## tetragonal Ca2FeTaO6 (#123)
DFT-PBEsol results
net magnetic moment μ: 0.27 Bohr magnetons per atom

## rhombohedral NaH6SeO6F (#146)
SevenNet-0 (machine-learned potential) results
incompressibility: 35 GPa

## Ge4S2SeTe, 2D sheet
DFT-PBEsol results
length of lattice vector a: 3.910 Å
unit-cell parameter b: 8.229 Å
average nearest-neighbour interatomic distance: 2.470 Å
geometric thickness (center to center of the outermost atoms): 2.772 Å

## hexagonal AuZn (#194)
vdW-DF results
remark: doubtful: it includes the strain energy of another functional's geometry
E_form: 0.02 eV per atom
observed: AuZn (Pm-3m): formation enthalpy = -46.1 kJ/mol (298 K)

## Ga2NSb (Pm)
DFT-PBEsol results
average nearest-neighbor distance at the 4-coordinate Sb site: 2.826 Å

## trigonal SnGeSi2O8 (#143), P = 8 GPa
DFT-PBE results
theoretical lowest direct band-gap energy E_dir: 2.904 eV

## orthorhombic SrLaNiO4 (#63)
SCAN results
density of states within about 0.4 eV of the Fermi energy: 0.165 states/eV per atom

## rhombohedral FeF3 (R-3c)
r²SCANh results
theoretical lowest direct band-gap energy E_dir: 4.435 eV
highest spin moment of any atom: 4.304 μ_B
observed: ordered moment = 4.45 μB (rhombohedral, for Fe, neutron diffraction)

## orthorhombic Ge2Si (#31), uniaxial strain ∥ [001]: -3%
DFT (LDA) results
volume per atom: 21.0 Å³/atom

## tetragonal CaBaTi2O6 (#123)
DFT-PBE results
volume per atom: 12.4 Å³/atom

## Sr2CrReO6 (Fm-3m)
PBE+U results
volume per atom: 12.4 Å³/atom

## hexagonal WMo3S8 (#187)
PET-OMat-S+D3(BJ) (machine-learned potential) results
shear modulus (VRH average): 37.17 GPa
Hill-averaged Young's modulus: 92.32 GPa
elastic tensor component C11: 219.7 GPa
elastic tensor component C12: 54.80 GPa
elastic tensor component C13: 11.04 GPa
elastic tensor component C33: 60.44 GPa

## bcc iron (#229)
optB88-vdW results
density of states within about 0.2 eV of the Fermi energy: 0.991 states/eV per atom
avg. Fermi velocity vF: 4.061 10⁵ m/s
near-EF spin polarization: 43.52 %
shear modulus (VRH average): 86.69 GPa
Hill-averaged Young's modulus: 226.2 GPa
elastic tensor component C11: 282.8 GPa
observed: shear modulus = 82 GPa (α, 293 K), Young's modulus = 200 GPa (bcc, 298 K), C11 = 242 GPa (α, single crystal, 293 K, ultrasonic)

## tetragonal GaNO4 (#82), at the lattice parameters of AlNO4
SevenNet-l3i5+D3(BJ) (machine-learned potential) results
shear modulus (VRH average): 19.27 GPa
Hill-averaged Young's modulus: 51.36 GPa
elastic tensor component C11: 84.55 GPa
elastic tensor component C12: 18.95 GPa
elastic tensor component C13: 47.30 GPa
elastic tensor component C33: 65.66 GPa

## InGa4AlP6 (R3)
GW (G0W0 from PBEsol) results
theoretical lowest direct band-gap energy E_dir: 2.058 eV

## orthorhombic PZT 50/50 (#25)
vdW-DF-cx results
E_form: -2.64 eV per atom

## orthorhombic copper antimony ditelluride (#62)
PET-OMAD-S+D3(BJ) (machine-learned potential) results
remark: without LO-TO splitting
highest phonon wavenumber at q = 0 (without LO–TO splitting): 210 cm-1

## Cd2SSe, sheet
SCAN results
remark: doubtful
ionization energy: 4.96 eV

## TaCrN2 (P4/mmm), +4.5% biaxial strain in the (001) plane
DFT-r2SCAN results
density of states within about 0.2 eV of the Fermi energy: 0.346 states/eV per atom
avg. Fermi velocity vF: 7.158 10⁵ m/s
near-EF spin polarization: 15.74 %
highest spin moment of any atom: 2.858 μ_B

## Pt6ZnSi (P4/mmm)
MACE-MPA-0 (machine-learned potential) results
E_form: -0.36 eV per atom

## tetragonal NaPb3 (#123)
DFT-PBEsol results
remark: doubtful: the k-mesh, or the interpolation on it, may be too coarse
average nearest-neighbour interatomic distance: 3.384 Å
length of lattice vector a: 4.785 Å
cell length c: 4.974 Å

## orthorhombic Bi2MnAlO6 (#38)
DFT-PBE results
remark: doubtful
density of states within about 0.2 eV of the Fermi energy: 0.092 states/eV per atom
near-EF spin polarization: 89.37 %

## cubic HfW (#221), under biaxial strain of +2.4% in the (110) plane
PET-OMAD-S (machine-learned potential) results
volume per atom: 18.2 Å³/atom

## orthorhombic Ga2AlInAs3Sb (#25)
DFT-PBEsol results
length of lattice vector a: 4.142 Å
unit-cell parameter b: 8.347 Å
cell length c: 5.878 Å
D_calc: 5.129 g/cm3
average nearest-neighbour interatomic distance: 2.508 Å
shortest Al nearest-neighbour distance: 2.470 Å

## α-BiBO, uniaxial strain ∥ [001]: -2.4%
DFT-PBE results
remark: doubtful: it relaxed to a cell whose proportions differ from the given one's by over 8%
volume per atom: 12.1 Å³/atom
observed: unstrained BiB3O6 (C2): volume = 11.13 Å³/atom (diffraction)

## orthorhombic ScNbH2 (#47)
DFT-PBE results
largest Nb–ligand distance in the first coordination shell: 1.928 Å

## monoclinic La8N4S3Se3 (#6)
DFT-PBEsol results
harmonic mean of the directional hole effective masses: 1.057 m₀

## cubic Sc6InSnC2 (#225), uniaxial strain ∥ [110]: +1%
DFT-PBE results
D_calc: 4.661 g/cm3
average nearest-neighbour interatomic distance: 2.457 Å
shortest Sc nearest-neighbour distance: 2.265 Å
largest Sc–ligand distance in the first coordination shell: 2.277 Å
mean strain normal to the load axis: -0.178 %

## cubic perovskite CaNbO3 (#221)
DFT-PBE results
remark: doubtful
density of states within about 0.2 eV of the Fermi energy: 0.238 states/eV per atom

## B2 IrAl (Pm-3m)
DFT-r2SCAN results
remark: doubtful
density of states within about 0.2 eV of the Fermi energy: 0.226 states/eV per atom

## GeZn2PSb (P4mm), at 6 GPa
DFT-PBE results
density of states within about 0.2 eV of the Fermi energy: 0.349 states/eV per atom

## monoclinic Ga2AlAs3 (#8)
MACE-MPA-0 (machine-learned potential) results
minimum optical phonon frequency ω_min at the Γ point (imaginary modes negative): 65.31 cm-1